Calculated properties

[rev-vdW-DF2] LiClO₄ (Cmcm): net magnetization = 0.00 Bohr magnetons per atom
[DFT-r2SCAN] Zr3Be4Si2 (P-62m): calculated VBM–CBM gap = 0.00 eV
[DFT-r2SCAN] Li₂AgGeO₄ (P4/nmm): mean atomic volume = 12.2 A^3/atom
[r2SCAN+rVV10] CrThO₄(IO₃)₂ (P2₁2₁2₁): net magnetization = 0.00 Bohr magnetons per atom
[DFT-r2SCAN] rock salt AgCl (Fm3̄m): calculated minimum direct band gap = 3.57 eV [lab value: smallest direct gap = 5.1 eV (roughly, at an unstated temperature, from the absorption edge)]
[r2SCAN+U] FeO (P4₂/m): maximum on-site magnetic moment = 3.34 Bohr magnetons, volume magnetization μ0M = 0.00 T, magnetic energy difference ΔE = E_other − EFM (lowest-energy other order) = -60 meV per magnetic atom [lab value: FeO (Fm-3m): ordered moment = 4.03 μB (for Fe, for the composition Fe₀.₉₉O, at 8 K, by neutron diffraction, on a powder)]
[r2SCAN with spin-orbit coupling, self-consistent] KLiOs2O6 (P63/mmc): magnetic anisotropy constant K (r²SCAN, self-consistent) = -11.07 MJ/m³, magnetocrystalline anisotropy energy (MAE) per magnetic atom from self-consistent r²SCAN calculations = -4.521 meV
[DFT-r2SCAN] LiYCoN₂ (P2₁/c): heat of formation = -0.87 eV/atom
[r2SCAN+U] CsNiPdF₅ (Imma): mean atomic volume = 16.1 A^3/atom
[r2SCAN+rVV10] Rh₃Te₈ (R3̄): heat of formation = -0.41 eV/atom
[DFT-HSE06] Li₂CrO₄ (I4̄2d): calculated minimum direct band gap = 4.09 eV
[DFT-r2SCAN] Rb₂Pd₇As₄ (R3̄m): ρ = 7.30 g/cm3, cohesive energy per atom = 3.63 eV/atom, electronic DOS g(EF) = 0.51 per eV per atom
[r2SCAN+rVV10] TaWS (P4/nmm): mean atomic volume = 16.5 A^3/atom
[DFT-r2SCAN] RaMg₂FeH₈ (P3̄m1): shear modulus μ = 39.9 GPa, E = 96 GPa
[DFT-r2SCAN] Cs₃VO(CO₃)(O₂)₂ (Cm): net magnetization = 0.00 Bohr magnetons per atom
[DFT-r2SCAN] MnCo₃Ge₂ (Immm): heat of formation = -0.17 eV/atom
[DFT-r2SCAN] Mn₄Ir₇Ge₆ (Im3̄m): heat of formation = -0.36 eV/atom
[DFT-r2SCAN] GdRh₂GeSi (I4mm): heat of formation = -1.06 eV/atom
[DFT-r2SCAN] ZrTi2Ru (P4/mmm): heat of formation = -0.37 eV/atom
[DFT-HSE06] K2NaLaAs2 (Ibam): calculated VBM–CBM gap = 1.53 eV
[r2SCAN+rVV10] K₂Si₅S₁₁ (P1): mean atomic volume = 24.6 A^3/atom
[DFT-r2SCAN] Ni₂MnO₄ (Imma): heat of formation = -1.43 eV/atom
[DFT-r2SCAN] SrZn₂Ge₂ (I4/mmm): ρ = 5.96 g/cm3, formation energy ΔEcp relative to the most competing phases = -15 meV per atom, cohesive energy per atom = 2.92 eV/atom, electronic DOS g(EF) = 0.17 per eV per atom
[DFT-r2SCAN] Sr₃CaB₈O₁₆ (P2): net magnetization = 0.00 Bohr magnetons per atom